Computed values

r2SCAN+rVV10 run on iron chloride Fe2Cl7 (P-31m, no. 162) finished: D_calc = 2.48 g cm⁻³, formation energy ΔE_cp relative to the most competing phases = 158 meV per atom, crystal binding energy relative to isolated atoms = 3.01 eV per atom
r²SCAN run on CoNi (R-3m) finished: D_calc = 9.22 g cm⁻³, formation energy ΔE_cp relative to the most competing phases = 31 meV per atom, crystal binding energy relative to isolated atoms = 4.67 eV per atom, total DOS at the Fermi energy = 1.00 per eV per atom
PBE run on vacancy-ordered double perovskite HfCs2I6 finished: atomic volume = 48.1 Å3/atom [measured: volume = 43.46 Å³/atom (diffraction)]
HSE06 run on MnGa2S4 (I-4) finished: band gap narrowing due to parallel spin alignment (HSE06) = 0.35 eV, HSE06 band gap E_g for ferromagnetic ordering = 3.17 eV
HSE06 run on intermetallic Cs3SrTlPb3 (Cmc21, no. 36) finished: computed band gap = 0.91 eV
PBE run on rubidium iron oxide Rb3FeO4 (I-42m, no. 121) finished: heat of formation = -1.38 eV per atom
DD-r2SCANH with spin-orbit coupling run on hafnium tantalum oxide Hf4Ta2O13 (C2, no. 5) finished: DD-r²SCANH E_g(min. direct) − E_g(fundamental) = 0.11 eV
PBE run on intermetallic Cs2NaAlBi2 (Ibam, no. 72) finished: heat of formation = -0.40 eV per atom
r2SCAN+rVV10 run on RbBiAl2O6 (P312) finished: D_calc = 4.71 g cm⁻³, crystal binding energy relative to isolated atoms = 5.04 eV per atom
PBE run on MgNiRuB2 (F222) finished: heat of formation = -0.17 eV per atom
r2SCAN+rVV10 run on ZnCrO3 (P-1) finished: net magnetic moment μ = 0.40 μB per atom
r2SCAN+rVV10 run on rubidium platinum scandium sulfide Rb3Pt2Sc3S10 (Cm, no. 8) finished: formation energy ΔE_cp relative to the most competing phases = 21 meV per atom, crystal binding energy relative to isolated atoms = 4.71 eV per atom
r2SCAN+rVV10 run on ruthenium iodide RuI3 (Pmmn, no. 59), spin-paired calculation finished: heat of formation = -0.14 eV per atom [measured: RuI3 (phase not stated): formation enthalpy = -65.7 kJ/mol (298 K)]
vdW-DF3-opt2 run on CsRbO (R-3m) finished: exfoliation energy = 9.1 meV/Å²
HSEsol run on rubidium tantalum chloride RbTaCl6 (C2/c, no. 15) finished: computed smallest direct gap = 3.98 eV, computed E_g^SOC = 3.92 eV, D_calc = 3.55 g cm⁻³, formation energy ΔE_cp relative to the most competing phases = -68 meV per atom
r²SCAN run on Gd2Ir5SnSi2 (P4/mbm) finished: atomic volume = 17.0 Å3/atom